Computed values

We ran HSE06+D3(BJ) on C12H16Cl2AuN4O2 (space group P-1, No. 2) (at 8 gigapascals) and found that its theoretical band gap is 0.00 eV.
When CdZn3SSe3 (space group Cm) is calculated with DFT-r2SCAN, the theoretical band gap is 1.64 eV.
When CuMgSTe (space group P4/mmm, No. 123) (at 4.5 gigapascals) is calculated with MS-B86bl, the refractive index at 589 nm is 1.457, the extinction coefficient at 589 nm is 0.931, the refractive index at 193 nm is 2.178 and the extinction coefficient at 193 nm is 1.847.
When NiPtCo3Mn5 (space group P4mm, No. 99) is calculated with DFT-PBEsol, the spin polarisation near the Fermi level is 58.34 % and the largest spin moment on one atom is 3.317 μB.
When FeCr3 (space group Cmcm, No. 63) (-2.4% (001) biaxial strain) is calculated with DFT-r2SCAN (remark: doubtful), the net moment is 0.55 μB/atom.
When SnFe2La (space group P63/mmc, No. 194) is calculated with DFT-PBEsol, the shear modulus (Hill average) is 35.29 GPa, the Young's modulus (Hill average) is 92.75 GPa, the elastic constant C11 is 171.6 GPa, the elastic constant C12 is 99.80 GPa, the elastic constant C13 is 39.28 GPa and the elastic constant C33 is 101.9 GPa.
When Ga3AlAu4Te8 (space group P1, No. 1) (in the Ag4AlGa3Te8 lattice) is calculated with DFT-PBEsol, the theoretical band gap is 0.28 eV.
We ran B3PW91 on Ga2In4Se5S (space group P3m1, No. 156) (under uniaxial strain of -1.2% in the [1-100] direction) and found that its theoretical band gap is 1.64 eV.
We ran DFT-HSE06 on Pb2FeTaO6 (lead ferrotantalate) (space group P4/mmm, No. 123) (remark: not the ground state) and found that its largest spin moment on one atom is 4.259 μB. Experimentally, Pb2FeTaO6 (alloy, R3m) has an ordered moment of 3.08 μB (for Fe, 10 K, neutron powder diffraction).
When MoV5C4 (space group P4/m, No. 83) is calculated with DFT-PBEsol, the bulk modulus is 313 GPa.
We ran HLE16 on Ca3PClBr2 (space group P4/mmm, No. 123) (in the Ca3AsClBr2 lattice) and found that its mean electron mass is 0.68 m_e.
When CoF3 (cobaltic fluoride) (space group Pm-3m, No. 221) is calculated with DFT-PBEsol, the density of states within about 0.2 eV of the Fermi level is 1.091 states/eV per atom, the mean Fermi velocity is 2.032 10⁵ m/s, the spin polarisation near the Fermi level is -73.32 %, the shear modulus (Hill average) is 49.71 GPa, the Young's modulus (Hill average) is 125.5 GPa and the elastic constant C11 is 219.5 GPa.